Calculations on Cu₄TlSe₃ [P4/mmm] with DFT-r2SCAN yield a bulk modulus of 51 GPa.

Calculations on OsN₂ [Pnnm] with DFT-PBE yield a bulk modulus of 359 GPa. Experiment gives OsN2 (Pnnm) a bulk modulus of 358 GPa (synchrotron XRD in diamond-anvil cell).

Calculations on CdSeO₃ [Pnma] with r²SCAN+rVV10 yield a bulk modulus of 90 GPa.

Calculations on AuBaSb [P6₃/mmc] with DFT-r2SCAN yield a bulk modulus of 50 GPa.

Calculations on LaRh3B2 [P6/mmm] with DFT-r2SCAN yield a bulk modulus of 210 GPa.

With r²SCAN+rVV10, we obtain for SrSnN2 [R-3m] a bulk modulus of 146 GPa.

With DFT-r2SCAN, we obtain for high-temperature BaSiO₃ a bulk modulus of 61 GPa.

Calculations on Be₂NaKF₆ [C2/c] with DFT-r2SCAN yield a bulk modulus of 45 GPa.

With r²SCAN+rVV10, we obtain for CsAgCdS2 [Cmme] a bulk modulus of 25 GPa.

Calculations on Mo₃Li₄O₁₁ [C2] (NM calculation) with DFT-r2SCAN yield a bulk modulus of 17 GPa.

Calculations on IrZn [Pm-3m] with DFT-r2SCAN yield a bulk modulus of 233 GPa.

Calculations on Yb₃SbN [Pm3̄m] with DFT-r2SCAN yield a bulk modulus of 74 GPa.

Calculations on Al₂BiAsO₆ [P1̄] with r²SCAN+rVV10 yield a bulk modulus of 56 GPa.

With DFT-r2SCAN, we obtain for zinc-blende ZnSe [F4̄3m] a bulk modulus of 65 GPa. As measured, it has a bulk modulus of 62 GPa (zincblende, ultrasonic).

With DFT-r2SCAN, we obtain for IrV₂B₂ [P4/mbm] a bulk modulus of 295 GPa.

With DFT-r2SCAN, we obtain for Sr₃Li₄Ge₂N₆ [C2/m] a bulk modulus of 91 GPa.

With r²SCAN+rVV10, we obtain for ScKS₂ [R3̄m] a bulk modulus of 56 GPa.

Calculations on RhWB [Cmcm] (NM calculation) with DFT-r2SCAN yield a bulk modulus of 314 GPa.

With DFT-PBE, we obtain for MoTa₃N₄ [P6̄m2] a bulk modulus of 338 GPa.

Calculations on Be₁₁C₄N₂ [P4̄m2] with r²SCAN+rVV10 yield a bulk modulus of 205 GPa.

Calculations on BaCo2Ga2 [I4/mmm] with DFT-r2SCAN yield a bulk modulus of 45 GPa.

Calculations on Sr2Ge [Fm-3m] with r²SCAN+rVV10 yield a bulk modulus of 31 GPa.

Calculations on L12 LuPt3 [Pm-3m] (no spin) with DFT-r2SCAN yield a bulk modulus of 202 GPa.

Calculations on Sc3AlN [Pm-3m] with DFT-r2SCAN yield a bulk modulus of 116 GPa.